Within PBE, Na3ClI2 in P-3m1, No. 164 (ε_biax = +3% in the (0001) plane, all other strains zero) is found to have a static dielectric constant of 10.8.
Within PBE, HCdOCl in P63mc, No. 186 is found to have a static dielectric constant of 8.3.
LaCuOS (lanthanum copper oxysulfide) in P4/nmm, No. 129 (ε_biax = +2% in the (001) plane, all other strains zero) was studied in PBEsol, where its static dielectric constant equals 26.0.
Within PW91, zinc-blende silicon carbide (at 5 gigapascals) is found to have a static dielectric constant of 10.2. Experimentally, SiC (cubic, F-43m) at ambient pressure has a static permittivity of 9.72 (298 K, infrared).
ScAlN2 in P3m1, No. 156 (uniaxial [11-20] strain of -1.2%) was studied in PBEsol, where its static dielectric constant equals 11.6.
Within PBEsol, BAlP2 in R3m, No. 160 is found to have a static dielectric constant of 11.1.
GaAl2PAs2 in P3m1, No. 156 (uniaxial [0001] strain of +1%) was studied in PBEsol (remark: doubtful), where its static dielectric constant equals 12.4.
Zn4S2SeTe in Pmm2, No. 25 (ε_biax = -3% in the (010) plane, all other strains zero) was studied in PBEsol (remark: doubtful), where its static dielectric constant equals 9.7.
2H-copper(I) aluminate in P63/mmc, No. 194 was studied in PBEsol+D3(BJ), where its static dielectric constant equals 9.6. When CuAlO2 (R-3m) is measured, the static permittivity is 5.5 (single crystal, along c, polarized infrared reflectance).
Within PBE, Zn2SSe in P-4m2, No. 115 (ε_biax = +2% in the (001) plane, all other strains zero) is found to have a static dielectric constant of 10.8.
Within r2SCAN, vacancy-ordered double perovskite Cs2TeCl6 in Fm-3m (-1% biaxial strain in the (001) plane) is found to have a static dielectric constant of 6.6.
Ta2O5 (tantalum(V) oxide) in Cmmm, No. 65 was studied in r2SCAN, where its static dielectric constant equals 271.7. Measurements on Ta2O5 (phase not stated) find a static permittivity of 24 (approximate value).
Within PBEsol, Sc3GaN4 in R-3m, No. 166 is found to have a static dielectric constant of 48.2.
Nowotny–Juza lithium zinc phosphide was studied in PBEsol, where its static dielectric constant equals 15.2. Experimentally, it has a static permittivity of 9.6 (zincblende).
Within PBEsol, CsCuO2 in Cmcm, No. 63 (ε_biax = +1.5% in the (001) plane, all other strains zero) (remark: doubtful) is found to have a static dielectric constant of 7.7.
Mg2CdZnO4 in P4mm was studied in PBEsol, where its static dielectric constant equals 24.2.
Within PBE, SnSi3C4 in P3m1, No. 156 ((0001) in-plane biaxial strain of +1.5%) is found to have a static dielectric constant of 11.6.
Within PBEsol, ScAl3N4 in Cm, No. 8 is found to have a static dielectric constant of 10.2. Measurements on Sc0.25Al0.75N (alloy, wurtzite, P63mc) find a static permittivity of 22 (film, along c, 300 K, capacitance-voltage).
Within PBEsol, B4 magnesia (ε = +1.6% along [11-20], all other strain components zero) is found to have a static dielectric constant of 6.2. As measured, unstrained MgO (phase not stated) has a static permittivity of 9.65 (298 K, 10^2 to 10^8 Hz).
t-zirconium oxide ((001) in-plane biaxial strain of -1%) was studied in PBEsol, where its static dielectric constant equals 40.8. As measured, unstrained ZrO2 (tetragonal, P42/nmc) has a static permittivity of 26 (ceramic, 298 K, at 100 kHz).
HfO2 in P42/nmc was studied in PBEsol (remark: doubtful), where its static dielectric constant equals 61.4. In experiments on HfO2 (phase not stated), the static permittivity is 25 (298 K).
Within PBE, NaNO3 (sodium nitrate) in R32, No. 155 is found to have a static dielectric constant of 6.4. Experiment gives NaNO3 (phase not stated) a static permittivity of 6.85 (292 K, at 0.2 MHz).
Within PBEsol, InAlN2 in P3m1, No. 156 ((0001) in-plane biaxial strain of +1%) (remark: doubtful) is found to have a static dielectric constant of 11.1.
Within PBE, magnesite (MgCO3) in R-3c (+2.4% uniaxial strain along [11-20]) is found to have a static dielectric constant of 7.3. When unstrained MgCO3 (R-3c) is measured, the static permittivity is 8.1 (291 K, at 200 kHz).